- (100) LaRuAsO surface in #129, film 8.2 angstroms in thickness: v2-sregTM work function φ 3.7 eV
- rhombohedral cadmium metastannate: HSE calculated largest Eg near the Fermi energy 2.841 eV, calculated highest occupied to lowest unoccupied eigenvalue gap 2.841 eV [measured: band gap 3.07 eV (ilmenite)]
- MgZn7SSe7 in #8, neutral Mg self-interstitial (Mg_{i}), vs. pure elements, 32 atoms/cell: HSE (remark: doubtful: it includes the strain energy of another functional's geometry) defect formation energy 2.4 eV
- (110) Ir3PtGa4 surface in #123, film 10.3 angstroms in thickness: GGA-PBEsol DOS within ~0.2 eV of EF 0.394 states/eV per atom
- Ag3Pd5 in #44: PET-MAD-S 1.6 (machine-learned potential) formation energy per atom 0.0 eV atom⁻¹
- (100) GaAl4P4As surface in #44, film 3.9 angstroms in thickness: SevenNet-0 (machine-learned potential) γ_surf 0.6 J/m2
- In2Al2AsSb3 in #156, neutral As on the Sb site (AsSb) (site 1 of 3), vs. pure elements, 32 atoms/cell: r²SCAN defect formation energy -0.3 eV
- (110) Ti5Ru4Rh surface in #123, film 4.3 angstroms in thickness: HSE12 (remark: doubtful: it includes the strain energy of another functional's geometry) γ_surf 2.7 J/m2
- SrCa8Pd6 in R-3, (11-20) surface, 8.6 Å film: SCAN+rVV10 (remark: doubtful: it includes the strain energy of another functional's geometry) γ_surf 0.9 J/m2
- V8Mo3WNi4 in #139: r2SCAN+rVV10 (remark: doubtful: the cell and its end members may not have kept one structure) alloy formation enthalpy from the P4/mmm parent compounds V2MoNi and V2WNi 0.116 meV per atom
- U2PN2 in I4/mmm: rVV10 magnetic moment per atom 0.6 μB per atom
- Cs2VF4 in I4/mmm, S substituting for F (next to 1 V), 1 in 20: r²SCAN (remark: not the ground state; doubtful: the run may have ended in a false, metastable or unconverged electronic or spin state) maximum atom-resolved spin moment 2.317 μ_B
- Ag2CuAl2 in R-3m, (10-11) surface, 7.4 Å film: r²SCAN work function φ 4.2 eV
- Y2AuAg3 in P4mm, Ca substituting for Y (next to 6 Ag and 4 Au), 1 in 8: GGA-PBEsol DOS within ~0.4 eV of EF 0.372 states/eV per atom
- Y2Ge2Bi in P4/mbm: r2SCAN+SOC DOS within ~0.4 eV of EF 0.515 states/eV per atom
- BaSr2Sc2O6 in I4/mmm, Mg substituting for Sr, 1 in 6: r²SCAN (remark: doubtful: the cell's symmetry or starting geometry may have kept it from a lower structure) energy of substitution 2.1 eV
- RhBr3 (rhodium bromide), freestanding sheet: HISS E_vac − E_CBM 4.1 eV
- AgCu2Al4 in #166, Hg at the Al position (HgAl) (next to 12 Al), 1 out of 16: AM05 DOS within ~0.4 eV of EF 0.282 states/eV per atom
- YNbN2O in Pmc21, (010) surface, 18.5 Å film: HSE γ_surf 0.9 J/m2
- (110) LaSc5Zn4 surface in #123, film 4.7 angstroms in thickness: HSE work function φ 3.4 eV
- ZrV3Mo2N6 in #156, neutral Zr vacancy (Vac_{Zr}), 48-atom simulation cell: HSE DOS within ~0.4 eV of EF 0.411 states/eV per atom
- In2GaAl3Sb6 in #25, Zn at the Al position (ZnAl) (site 1 of 2), 1 out of 6: r²SCAN cell length a 4.434 angstrom, b-axis lattice constant 13.23 angstrom, lattice parameter c 6.336 angstrom, average of the 4 shortest interatomic distances from the doping site 2.648 angstrom, per-atom volume change ΔV/V0 -0.540 %
- Hf3Cu in P4/mmm: DFT-LDA DOS within ~0.4 eV of EF 0.921 states/eV per atom
- Pb3S2Se in Immm, (100) surface, 10.5 Å film: HSEsol+SOC E_vac − E_CBM 4.7 eV
- Ag3BiSe4 in #12, Sb at the Se position (SbSe) (next to 4 Ag and 2 Bi), 1 out of 16: GGA-PBEsol energy of substitution 0.6 eV
- (010) Ni6GaAl5 surface in #65, film 18.3 angstroms in thickness: HISS calculated Eg 0.0 eV
- Ba2SiTe4 in P21/m: M06 calculated Eg 2.5 eV
- Sc4Rh8TlInAl2 in #139: GGA-PBEsol aggregate compressional wave velocity VP 5.513 km/s, transverse acoustic velocity vT in polycrystalline form 2.954 km/s, Debye temperature ΘD from the average sound velocity 394.8 K
- Fe5Co6Si in #71, neutral Co vacancy (VCo) (14-fold site), vs. pure elements, 24 atoms/cell: GAM (remark: doubtful: it includes the strain energy of another functional's geometry) defect formation energy 2.6 eV
- BaSr3Mg4Ag4 in #38: r²SCAN calculated Eg 0.0 eV
- Ir2AuZn3 in #12, In at the Zn position (InZn) (8-fold site), 1 out of 12: r²SCAN energy of substitution 0.7 eV
- Fe3Pt in #139: r²SCAN volume 13 Å3/atom [measured: Fe3Pt (Pm-3m): volume 14.49 Å³/atom (diffraction)]